Simulation summary

tungsten molybdenum telluride WMoTe4, free-standing 2D crystal / GGA-PBEsol / lattice parameter along the a axis 3.494 angstrom / cell length b 6.052 angstrom / mean NN distance 2.706 angstrom / thickness t measured between outermost atomic centres 3.613 angstrom / shortest W–X distance (X in the first shell) 2.709 angstrom / longest W bond length in the first coordination shell 2.711 angstrom
Sr (Im-3m), +1.6% biaxial strain in the (001) plane / GGA-PBEsol / V/N 52 Å3/atom; vs measured: unstrained Sr (Fm-3m): volume 56.32 Å³/atom (diffraction)
trigonal Te (P3_121, no. 152), ε_biax = +1% in the (0001) plane / r2SCAN meta-GGA / V/N 37 Å3/atom; vs measured: unstrained Te (P3121): volume 34.00 Å³/atom (diffraction)
monoclinic barium palladium arsenide BaPd2As2 (C2/m, no. 12), using the BaNi2As2 cell parameters / RPBE / N(E) within ~0.2 eV of EF 0.757 states/eV per atom
rhombohedral Ga5NAs4 (R3m, no. 160) / PET-OMat-S (machine-learned potential) / V/N 21 Å3/atom
tetragonal Nb-Ir-Al compound NbIrAl2 (I-4m2, no. 119) / r2SCAN meta-GGA / N(E) within ~0.2 eV of EF 0.567 states/eV per atom / mean Fermi velocity ⟨vF⟩ 3.544 10⁵ m/s
Li2TaNbO6 (R-3) / GGA-PBEsol / CBM effective mass 0.60 m₀
orthorhombic GeSiO4 (C222_1, no. 20) / MACE-MPA-0 (machine-learned potential) / V/N 16 Å3/atom
Ti12In2TlSn (P-6m2) / r2SCAN meta-GGA / calculated band-gap energy 0.0 eV
monoclinic thallium indium nitride TlInN2 (Cm, no. 8) / DFT-LDA / minimum optical phonon frequency ω_min at the Γ point (imaginary modes negative) 55.14 cm-1
ZrSSe, free-standing 2D crystal, both in-plane lattice constants changed by +3% / PET-OMat-S (machine-learned potential) / E_strain 17.06 meV per atom / average in-plane stress (tensile positive) 2.135 N/m
Cd2GeSiO6 (R3) / GGA-PBEsol / total (electronic + ionic) dielectric constant 13
trigonal ZrPt3Se5Te3 (P3m1, no. 156), ε_biax = +1% in the (0001) plane / PBE+D3(BJ) / out-of-plane strain ε⊥ for the (0001) orientation -1.104 %
manganese bromide MnBr2, free-standing 2D crystal / GGA-PBE (remark: not the ground state) / ionisation energy 5.8 eV
tetragonal Pd-Fe compound PdFe (P4/mmm, no. 123), using the NiFe cell parameters / GGA-PBE / mean NN distance 2.510 angstrom / average distance from the Pd site to its 12 nearest neighbors 2.518 angstrom
tetragonal Hf-Pd compound HfPd2 (I4/mmm, no. 139) / r2SCAN meta-GGA / N(E) within ~0.2 eV of EF 0.563 states/eV per atom / mean Fermi velocity ⟨vF⟩ 4.388 10⁵ m/s
orthorhombic Au-Ga compound AuGa3 (Amm2, no. 38), +4.5% (001) biaxial strain, out-of-plane dimension fixed / GGA-PBEsol (remark: doubtful) / E_strain 27.05 meV per atom
cubic molybdenum cobalt silicide MoCoSi (F-43m, no. 216) / GGA-PBEsol / E_f -0.3 eV/atom
rhombohedral Bi2Se3 (R-3m), +1% biaxial strain in the (0001) plane / PBE+D3(BJ) / V/N 28 Å3/atom; vs measured: unstrained Bi2Se3 (R-3m): volume 28.38 Å³/atom (diffraction)
tetragonal Ge2Si (I-4m2, no. 119), ε_biax = +1% in the (110) plane / PBE0@PBE / calculated band-gap energy 1.5 eV
filled skutterudite LaFe4P12, ε_biax = +2.25% in the (001) plane / GGA-PBEsol / V/N 14 Å3/atom; vs measured: unstrained LaFe4P12 (Im-3): volume 14.13 Å³/atom (diffraction)
orthorhombic titanium tungsten niobium silicide TiW2NbSi4 (Pmm2, no. 25) / SevenNet-l3i5 (machine-learned potential) / minimum optical phonon frequency ω_min at the Γ point (imaginary modes negative) 69.93 cm-1
bcc Cu / GGA-PBE / N(E) within ~0.2 eV of EF 0.315 states/eV per atom / mean Fermi velocity ⟨vF⟩ 10.79 10⁵ m/s / ΔE relative to I4/mmm 2.57 meV per atom
orthorhombic tungsten molybdenum oxide WMoO6 (Amm2, no. 38), +1.5% [010] uniaxial strain / DFT-LDA (remark: doubtful) / CBM effective mass 0.38 m₀
orthorhombic indium gallium arsenide InGa2As3 (Imm2, no. 44), at 1.5 GPa / GGA-PBEsol / lattice parameter along the a axis 4.066 angstrom / cell length b 12.20 angstrom / length of lattice vector c 5.764 angstrom / mass per unit volume 5.562 g/cm^3 / mean NN distance 2.458 angstrom / shortest Ga–X distance (X in the first shell) 2.431 angstrom
orthorhombic Fe-Co-Ni compound Fe2CoNi5 (Pmmm, no. 47) / MEAM (force field) / minimum optical phonon frequency ω_min at the Γ point (imaginary modes negative) 148.5 cm-1
cadmium bromide CdBr2, free-standing 2D crystal / GGA-PBE / minimum optical phonon frequency ω_min at the Γ point (imaginary modes negative) 67.91 cm-1
trigonal K3NaTe2O8 (P-3m1, no. 164) / GGA-PBEsol / second-order elastic constant C11 44.14 GPa / second-order elastic constant C12 21.26 GPa / second-order elastic constant C13 10.72 GPa / second-order elastic constant C33 76.43 GPa / second-order elastic constant C44 -1.15 GPa
cubic perovskite KNiF3 (Pm-3m), -2.4% uniaxial strain along [110] / PBE+U / largest on-site spin moment 1.818 μB; vs measured: unstrained KNiF3 (perovskite, Pm-3m): ordered moment 1.9 μB (for Ni, neutron diffraction)
monoclinic sodium lithium vanadium oxide NaLiVO2 (Cm, no. 8) / MACE-MPA-0 (machine-learned potential) / V/N 14 Å3/atom
B2 CoAl (Pm-3m) / DFT-LDA (remark: doubtful) / N(E) within ~0.4 eV of EF 0.476 states/eV per atom
Sr2MgWO6 (Fm-3m) / GGA-PBE / V/N 13 Å3/atom